DFT results

Calculations on orthorhombic AgLiTa2S6 in Cmmm, orthorhombic with DFT (PBEsol) yield a V/N of 19.4 Å^3/atom.
With DFT (PBE), we obtain for orthorhombic CdHgBe3Se5 in Imm2, orthorhombic (+1.2% [100] uniaxial strain) a cell parameter a of 3.920 angstrom, a lattice parameter b of 3.872 angstrom, a lattice constant c of 28.93 angstrom, a ρ of 5.559 g/cm^3, a mean distance to the closest neighbouring atom of 2.359 angstrom and a smallest first-neighbour distance of mercury of 2.671 angstrom.
Calculations on monoclinic Sr2HfSnO6 in C2/m, monoclinic with optB88-vdW yield a calculated lowest direct band-gap energy E_dir of 3.903 eV.
With PBE+D3(BJ), we obtain for hcp Ag in P6_3/mmc, hexagonal (+1.5% (0001) biaxial strain) (remark: doubtful) an elastic strain energy of 3.977 meV/atom.
Calculations on tetragonal Li2Co3Ni3C2 in P-4m2, tetragonal (with the lattice vectors of Mg2Co3Ni3C2) with DFT (PBEsol) yield a mean distance to the closest neighbouring atom of 2.024 angstrom and a mean bond length between the Li site and its 12 nearest neighbours of 2.650 angstrom.
With mBJ, we obtain for tetragonal Ca2NiWO6 in I4/m, tetragonal (with the lattice vectors of Sr2NiWO6) a net magnetic moment μ of 0.20 μB per atom.
Calculations on a sheet of InScSTe2 (-2% in-plane biaxial strain) with HSE06 hybrid DFT (remark: doubtful) yield an IP of 5.00 eV.
With DFT (PBEsol), we obtain for tetragonal FeCo3 in P4/mmm, tetragonal (biaxially strained by +2% in the (001) plane, cell otherwise fixed) a density of electronic states g(E) within roughly 0.2 eV on either side of the Fermi level of 1.076 states/eV per atom, a mean Fermi speed of 3.216 10⁵ m/s, a spin polarization around the Fermi energy of -65.16 %, a maximum atom-resolved spin moment of 2.540 Bohr magnetons, an elastic strain energy of 12.26 meV/atom and a half-trace of the in-plane stress tensor (compression negative) of 8.784 GPa.
Calculations on C15 CaPd2 with PET-MAD-S 1.6 (machine-learned potential) yield a longitudinal wave velocity of the polycrystalline aggregate of 4.448 km s⁻¹, a polycrystalline shear wave velocity of 2.155 km s⁻¹ and a θD from elastic constants of 270.4 K.
In experiments on C (diamond, Fd-3m) at ambient pressure, the longitudinal speed of sound is 18.6 km/s, the transverse speed of sound is 12300 m/s and the Debye temperature is 1840 K (calorimetric, specific heat). With PET-OMAD-S (machine-learned potential), we obtain for diamond (C) (at p = 1.5 GPa) a longitudinal wave velocity of the polycrystalline aggregate of 17.25 km s⁻¹, a polycrystalline shear wave velocity of 11.53 km s⁻¹ and a θD from elastic constants of 2113 K.
Calculations on Fe2CoPd in Cmmm (+2% biaxial strain in the (010) plane) with DFT (PBEsol) (remark: doubtful) yield an elastic strain energy of 2.145 meV/atom.
With PBE+D3(BJ), we obtain for CsCNS in Pnma (+1% biaxial strain in the (001) plane) a calculated bandgap of 4.25 eV.
Experiment gives YCu5 (P6/mmm) a volume of 14.76 Å³/atom (diffraction). Calculations on CaCu5-type YCu5 with DFT (PBE) yield a V/N of 15.1 Å^3/atom.
Measurements on unstrained Y2O3 (Ia-3) find a volume of 14.91 Å³/atom (diffraction). Calculations on A-type Y2O3 (+1% (10-10) biaxial strain) with CHGNet 0.3.0 (machine-learned potential) yield a V/N of 13.9 Å^3/atom.
Calculations on W3Tc in Pm-3n with MACE-MPA-0 (machine-learned potential) yield a K0 of 354 GPa.
With DFT (PBE), we obtain for hexagonal W2Mo5N7 in P-6m2, hexagonal (-2.25% (0001) biaxial strain) a strain perpendicular to the (0001) plane of 1.524 %.
Calculations on tetragonal Ba2SnTiO6 in P4/mmm, tetragonal (with the lattice vectors of Pb2SnTiO6) with DFT (PBEsol) yield a wavenumber of the lowest-lying optical phonon at the Brillouin zone centre (negative if imaginary) of -166.3 cm^-1 and a mean electronic dielectric constant ε∞ of 5.461.
With SevenNet-l3i5 (machine-learned potential), we obtain for In3PAs2 in I-4m2 a C44 of 29.57 GPa, a νH of 0.287, a Vickers hardness (empirical model) of 3.759 GPa, a longitudinal wave velocity of the polycrystalline aggregate of 4.048 km s⁻¹, a polycrystalline shear wave velocity of 2.213 km s⁻¹ and a θD from elastic constants of 240.2 K.
As measured, unstrained Cs2NaInCl6 (Fm-3m) has an optical gap of 4.9 eV (powder, UV-vis absorption). Calculations on Cs2NaInCl6 in Fm-3m (-1.6% biaxial strain in the (001) plane) with HSE06@PBE yield a calculated bandgap of 4.59 eV.
Calculations on rhombohedral ScBi2FeO6 in R3, rhombohedral with PBEsol0 (remark: not the ground state) yield a net magnetic moment μ of 0.50 μB per atom.
Calculations on rhombohedral In2Al3As5 in R3m, rhombohedral (+1% (0001) biaxial strain) with GFN1-xTB (tight binding) yield a V/N of 23.9 Å^3/atom.
With DFT-LDA, we obtain for Ge2Ga2Te5 in P-3m1 a density of electronic states g(E) within roughly 0.2 eV on either side of the Fermi level of 0.356 states/eV per atom.
With optB88-vdW, we obtain for AlB2-type HfB2 (+1.6% [0001] uniaxial strain) a wavenumber of the lowest-lying optical phonon at the Brillouin zone centre (negative if imaginary) of 419.2 cm^-1.
With GFN1-xTB (tight binding), we obtain for rhombohedral SnSi4C5 in R3m, rhombohedral (+1.5% (10-10) biaxial strain) a calculated bandgap of 1.71 eV.
Calculations on rhombohedral MgNiTi2O6 in R3, rhombohedral with rigid-ion Morse (force field) yield a V/N of 10.5 Å^3/atom.
With DFT-LDA, we obtain for a sheet of ScGeBiS4 (remark: doubtful) an IP of 6.80 eV.
Calculations on trigonal Cd2AsCl in P3m1, trigonal with PBEsol+D3(BJ) (remark: doubtful: it relaxed to a cell whose proportions differ from the given one's by over 8%; without LO-TO splitting) yield a maximum zone-center phonon frequency (no LO-TO splitting) of 221 cm^-1.
With PET-OMAD-S (machine-learned potential), we obtain for monoclinic Ge6TeS2Se3 in Cm, monoclinic a wavenumber of the lowest-lying optical phonon at the Brillouin zone centre (negative if imaginary) of 38.11 cm^-1.
Calculations on trigonal Mo2S3Se in P3m1, trigonal (-1% [1-100] uniaxial strain) with GFN1-xTB (tight binding) (remark: doubtful: it relaxed to a cell whose proportions differ from the given one's by over 8%) yield an elastic strain energy of 0.775 meV/atom and a σ (uniaxial, tension positive) of -1.358 GPa.
With PET-OMAD-S (machine-learned potential), we obtain for tetragonal Zn5S2SeTe2 in I-4m2, tetragonal an enthalpy of formation of -0.59 eV per atom.
Calculations on hexagonal La2TiN2S2 in P-6m2, hexagonal with PET-MAD-S 1.6 (machine-learned potential) (remark: without LO-TO splitting) yield a maximum zone-center phonon frequency (no LO-TO splitting) of 487 cm^-1.
Calculations on orthorhombic ZrTi3O8 in Cmmm, orthorhombic (strained +4.5% in shear between [100] and [010]) with RPBE yield a calculated lowest direct band-gap energy E_dir of 2.051 eV.